Simulation summary

Task: estimate the DSH result for an Al-on-C substitution (Al_{C}) in K2MgC2O6 (R-3m, #166) (1 out of 8).
Answer: calculated widest DOS gap near the Fermi level EF 5.434 eV, calculated electronic gap between occupied and empty levels 2.916 eV and highest spin moment of any atom 0.331 μ_B

In the lab, Ca3GeO (Imma) shows an optical gap of 0.8 eV (from a Tauc plot for a direct gap, at room temperature, by diffuse reflectance, on a pressed powder).
Q: What does HSE06 give for cubic inverse perovskite Ca3GeO?
A: The calculated widest DOS gap near the Fermi level EF is 0.618 eV and the calculated electronic gap between occupied and empty levels is 0.618 eV.